Calculated properties

K2IBr3 (R-3m) by HSE06 -> theoretical smallest valence-to-conduction band separation at the same k-point 2.90 eV
iron aluminum molybdenum oxide (FeAlMoO6) (Immm) by PBE -> maximum local magnetic moment 3.39 μ_B, net magnetization 0.00 T, energy of the lowest non-ferromagnetic order relative to the ferromagnetic state -21 meV per magnetic atom
Bi2OS2 (P4/nmm) by r²SCAN+rVV10 -> D_calc 7.63 g cm⁻³, energy relative to competing phases -5 meV per atom, cohesive energy 3.61 eV per atom
Ca2SiB7 (Pmc21), compare: mixture by RPBE -> RPBE equilibrium volume 11.89 Å^3/atom, RPBE enthalpy of formation ΔH_f at 0 K -0.381 eV per atom
Al1 B1 Cu2 Se4 (I-4) by r2SCAN -> net magnetic moment μ 0.00 μB per atom
Y-Rh-Pt compound YRhPt2 (P4/mmm) by r2SCAN -> volume per atom 16.8 Å^3/atom
KBiPt2O6 (C2/m) by HSE06 -> theoretical VBM–CBM gap 1.59 eV
barium bismuth oxide (BaBi2O4) (C2/m) by r2SCAN -> volume per atom 20.9 Å^3/atom
F6 K2 Na1 Sb1 (Fm-3m) by r2SCAN -> D_calc 3.30 g cm⁻³, energy relative to competing phases 102 meV per atom, cohesive energy 3.81 eV per atom
Hf3Se2S4 (P-3m1) by r²SCAN+rVV10 -> net magnetic moment μ 0.00 μB per atom
Pb2CoTeO6 (R-3) by r²SCAN+U -> net magnetic moment μ 0.00 μB per atom
As1 Ba1 H1 Mg1 (P4/nmm) by HSE06 -> theoretical VBM–CBM gap 1.99 eV
thallium cadmium fluoride (Tl4CdF6) (I4/mmm) by HSEsol -> theoretical smallest valence-to-conduction band separation at the same k-point 4.00 eV, D_calc 7.96 g cm⁻³, energy relative to competing phases 18 meV per atom
SrMgSiO4 (P212121) by r2SCAN -> D_calc 3.92 g cm⁻³, energy relative to competing phases 57 meV per atom, cohesive energy 5.94 eV per atom
BeBC (P-3m1) by r2SCAN -> D_calc 2.69 g cm⁻³, cohesive energy 5.75 eV per atom, density of states at the Fermi level 0.011 per eV per atom
barium rhodate (P63/mmc), double counting: following, kelvin: 600 by PBEsol+DMFT at 600 K, paramagnetic -> paramagnetic DMFT band gap 0.0 eV, effective mass enhancement from dynamical mean-field theory 1.2, γ_DMFT per f.u. 9.7 mJ/(mol K²), largest long-lived local moment along one axis in paramagnetic DMFT 0.2 μ_B, maximum root-mean-square z component of the instantaneous local moment in DMFT 1.36 μ_B
scandium platinum silicide (ScPtSi) (Pnma) by PBE -> D_calc 8.84 g cm⁻³, cohesive energy 5.93 eV per atom, density of states at the Fermi level 0.39 per eV per atom
zinc-blende InSb (F-43m) by QSGW with the vertex -> vertex-corrected QSGW band gap 0.29 eV, vertex-corrected QSGW direct band gap 0.29 eV; vs experiment: band gap 0.17 eV (zincblende, 300 K), band gap 0.18 eV (cubic, 300 K)
B1 Mn1 O4 V1 (Pnma) by r2SCAN (remark: the magnetic order is undecided) -> net magnetic moment μ 0.00 μB per atom
potassium tetrafluoroberyllate (Fd-3m) by r2SCAN -> volume per atom 14.5 Å^3/atom; vs experiment: K2BeF4 (Pnma): volume 14.41 Å³/atom (diffraction)
rubidium lutetium oxide (RbLuO2) (R-3m) by PBE -> G 51 GPa, elastic modulus 128 GPa
La2NiCoO6 (R-3) by r²SCAN+U -> D_calc 7.12 g cm⁻³, energy relative to competing phases -13 meV per atom
lutetium bismuth oxide (LuBiO3) (Pnma) by DD-RSH-CAM with spin-orbit coupling -> theoretical VBM–CBM gap 4.12 eV
Nb-Mn-Al compound NbMnAl (P-62m) by r2SCAN -> D_calc 6.09 g cm⁻³, cohesive energy 4.64 eV per atom, density of states at the Fermi level 0.448 per eV per atom
lithium technetium chloride (Li2TcCl6) (P-31m) by r2SCAN -> D_calc 2.92 g cm⁻³, energy relative to competing phases 29 meV per atom, cohesive energy 3.35 eV per atom
pseudo-scheelite thallium pertechnetate by r2SCAN -> volume per atom 17.4 Å^3/atom
bismuth selenoiodide (Pnma) by HSE06 -> theoretical smallest valence-to-conduction band separation at the same k-point 2.20 eV; vs experiment: BiSeI (Pnma): smallest direct gap 1.39 eV (film, room-temperature photoluminescence peak)
copper oxide (Cu3O4) (Fd-3m) by PBE -> volume per atom 10.3 Å^3/atom
Mn5 O12 Sb2 (R-3) by r2SCAN -> E_f -1.85 eV per atom
Br2 Nb1 Re1 S2 (Imm2) by r²SCAN+rVV10 -> volume per atom 20.9 Å^3/atom
Ca1 P3 Rb1 Rh4 Si1 (I4/mmm) by r2SCAN -> net magnetic moment μ 0.00 μB per atom
Rh-Cu-Zn compound RhCu4Zn2 (R-3m) by r2SCAN -> volume per atom 12.3 Å^3/atom